Calculated properties

| Compound | Symmetry | System | Theory | Remark | Result | observed |
|---|---|---|---|---|---|---|
| AgPPtS2 | Cmc21, no. 36 | (001) facet | r2SCAN+rVV10 | may be polar | surface energy γ 0.97 J/m2 | - |
| Mg2N3V | Cmc21, no. 36 | - | r2SCAN+rVV10 | - | modulus of rigidity 55 GPa; E 145 GPa | - |
| NO3Zr8 | P2/m, no. 10 | - | r2SCAN meta-GGA | - | volume per atom 15.9 Å³/atom | - |
| ZrNiAl-type LaPdSn | - | - | r2SCAN, from the Fermi surface | - | directionally averaged Drude plasma energy 2.11 eV | - |
| S3Sb4 | Pnma, no. 62 | - | HSE06+D3 | relaxed again to an a axis 6% shorter than its try's, with a line 95% as strong at 280 cm⁻¹ | frequency of the most intense IR-active phonon with the HSE06 hybrid functional 336 1/cm | - |
| lithium nitride hydride | I41/a, no. 88 | - | r2SCAN meta-GGA | - | computed Kane energy at the minimum direct band gap 2.56 eV | - |
| Hf2NbTe2 | I4/mmm, no. 139 | - | optB86b-vdW | - | mass density 9.86 g/cm^3; decomposition energy (negative if stable) -29 meV per atom; total DOS at the Fermi energy 0.45 per eV per atom | - |
| cadmium metagermanate ilmenite | R-3, no. 148 | - | Boltzmann equation in the hybrid HSE06 | - | relative coherence contribution to the lattice thermal conductivity at room temperature (BTE, HSE06) 3.98 %; κL anisotropy (max/min) at room temperature from the HSE06 phonon BTE 1.41; HSE06-BTE phonon thermal conductivity at room temperature, minimised over all directions 6.45 W m-1 K-1; average phonon broadening relative to mode frequency at room temperature from the BTE with the HSE06 hybrid functional 1.83 %; HSE06 lattice thermal conductivity κ_lat at room temperature, averaged over x, y and z 8.19 W m-1 K-1 | - |
| CdGe2P4Zn | I-4, no. 82 | - | HSE06 hybrid DFT | - | volume per atom 21.3 Å³/atom | - |
| PrB3O6 | C2/c | - | r2SCAN+rVV10 | - | bulk modulus B 141 GPa | - |
| AlLa | Cmcm, no. 63 | - | r2SCAN+rVV10 | - | mass density 5.25 g/cm^3; decomposition energy (negative if stable) -21 meV per atom; cohesive energy Ec 4.45 eV/atom; total DOS at the Fermi energy 0.35 per eV per atom | density = 5.145 g/cm³ (X-ray density) |
| GeY2 | Pnma, no. 62 | - | r2SCAN meta-GGA | - | mass density 5.34 g/cm^3; decomposition energy (negative if stable) 60 meV per atom; cohesive energy Ec 4.80 eV/atom; total DOS at the Fermi energy 0.36 per eV per atom | - |
| N2OTi6 | P-31m, no. 162 | spin-orbit: if heavy | r2SCAN meta-GGA | - | r2SCAN electron-phonon resistivity at room temperature in the lowest-resistivity direction, including any SOC correction 97.11 uOhm cm; ρ_max/ρ_min over directions (r2SCAN, SOC-corrected where applicable) 1.00; electron-phonon resistivity at 77 K in the Ziman approximation 7.72 uOhm cm; phonon-limited TCR at room temperature (r2SCAN, including any SOC correction) 0.424 % per K; electron Drude lifetime τD at room temperature from r2SCAN, with spin–orbit correction if any 6.9 fs; plasma frequency ωp (r²SCAN, with any spin-orbit correction) 2.71 eV | - |
| PbSSc3 | Cmcm, no. 63 | - | the Boltzmann equation for a metal (r2SCAN, scaled by Ziman's formula, with PBEsol's spin-orbit correction) | - | Ziman resistivity ρe-ph at T = 77 K (r²SCAN plus SOC correction, if any) 16.29 uOhm cm | - |
| As2CaZr | R-3m, no. 166 | - | r2SCAN meta-GGA | - | modulus of rigidity 52 GPa; E 127 GPa | - |
| Zr4N | Cmce | - | phonons alone in r2SCAN, at 300 K | - | electron MFP at room temperature (r²SCAN, incl. SOC correction if any) 5.8 nm; resistivity due to electron-phonon scattering at room temperature 52.70 uOhm cm | - |
| orthorhombic bismuth chromite | - | - | Boltzmann equation in r2SCAN+U | without scattering by spins | ratio of the largest to the smallest principal lattice thermal conductivity at room temperature in r2SCAN with a Hubbard U correction 1.14; smallest principal value of the r2SCAN+U lattice thermal conductivity tensor at room temperature 1.76 W m-1 K-1; directionally averaged κL at room temperature (BTE, r2SCAN+U) 1.86 W m-1 K-1 | - |
| Bi3InO6 | R-3 | - | r2SCAN meta-GGA | - | formation energy per atom -1.37 eV/atom | - |
| S2TeY2 | Immm, no. 71 | - | derived from AMSET without the carriers' screening of phonons (r2SCAN's bands fitted to HSE06's, with spin-orbit coupling), and from the phonons' Boltzmann equation (r2SCAN) | - | figure of merit zT at 600 K and optimal hole doping, with κl scaled from its 300 K value 0.122 | - |
| La7Pt5 | C2/m | - | r2SCAN meta-GGA | - | bulk modulus B 58 GPa | - |
| CuK2Se4Ta | Fddd, no. 70 | - | AMSET without the carriers' screening of phonons (r2SCAN's bands fitted to HSE06's, with spin-orbit coupling) | - | AMSET electron drift mobility at T = 600 K 1 cm²/Vs; n-type PF_max at 600 K calculated with AMSET 1.7 μW/(cm K²); Seebeck coefficient calculated with AMSET at 600 K and an electron concentration of 10¹⁹ cm⁻³ -530 μV K⁻¹; maximum figure of merit zT under electron doping at 600 K using an assumed lattice thermal conductivity 0.10; AMSET electron mobility along the second-best axis at 600 K 1 cm²/Vs; 1/τ_POP (electrons, pure crystal, 600 K) 887.4 per ps | - |
| ordered Hg0.2Cd0.8S | R3m, no. 160 | - | r2SCAN+rVV10 | - | formation energy per atom -0.67 eV/atom | - |
| CaNiIn4 | Cmcm | compare: mixture | GGA-PBEsol | - | V0 (PBEsol) 21.83 Å³/atom; energy of formation ΔEf (GGA-PBEsol) -0.343 eV/atom | volume = 22.13 Å³/atom (diffraction) |
| PtSb2Zr6 | P-62m, no. 189 | - | the Boltzmann equation for a metal (on r2SCAN's electron-phonon coupling, with PBEsol's spin-orbit correction) | - | electron MFP at room temperature (r²SCAN, incl. SOC correction if any) 4.2 nm; resistivity due to phonon scattering at room temperature, calculated with the r2SCAN functional and any correction for spin-orbit interaction 48.65 uOhm cm; r2SCAN resistivity of a square wire of width 8 nm at room temperature, including any spin-orbit correction 25.4 uOhm cm; electron mean free time in the Drude model at room temperature 9.9 fs; ρ_max/ρ_min over directions (r2SCAN, SOC-corrected where applicable) 6.60; r2SCAN electron-phonon resistivity at room temperature in the lowest-resistivity direction, including any SOC correction 21.13 uOhm cm | - |